DFT-r2SCAN predicts that CaYCuSe3 in Cmcm has a mean atomic volume of 23.3 Å3/atom.
r2SCAN+D3(BJ) gives Hf2SSeTe2 in P3m1 a mean atomic volume of 27.1 Å3/atom.
DFT-PBEsol gives ordered chalcopyrite ZnSnP2 (-3% [110] uniaxial strain) a mean atomic volume of 21.9 Å3/atom.
PET-OMAD-S+D3(BJ) (machine-learned potential) predicts that Au2Se2BrCl in P1 has a mean atomic volume of 24.4 Å3/atom.
BEEF-vdW gives NiSc in Cmcm a mean atomic volume of 16.7 Å3/atom. In the lab, NiSc (Pm-3m) shows a volume of 15.94 Å³/atom (diffraction).
PET-OMat-S (machine-learned potential) predicts that In3Al2N4As in R3m, No. 160 ((10-10) biaxial strain, ε = -3%) has a mean atomic volume of 15.6 Å3/atom.
r2SCAN+rVV10 predicts that Nb11Ni in Immm, No. 71 has a mean atomic volume of 17.2 Å3/atom.
SevenNet-l3i5 (machine-learned potential) predicts that LaSc4P4As in Imm2, No. 44 has a mean atomic volume of 20.9 Å3/atom.
DFT-r2SCAN gives HfTiRuPtSb2 in Cc, No. 9 (+1.6% [010] uniaxial strain) a mean atomic volume of 20.3 Å3/atom.
optB88-vdW gives Ta2As in P-62m, No. 189 a mean atomic volume of 17.1 Å3/atom.
DFT-PBEsol predicts that Y2HfGa5 in I4mm, No. 107 has a mean atomic volume of 19.3 Å3/atom.
r2SCAN+rVV10 gives HfZr2Se6 in P-31m, No. 162 a mean atomic volume of 25.5 Å3/atom.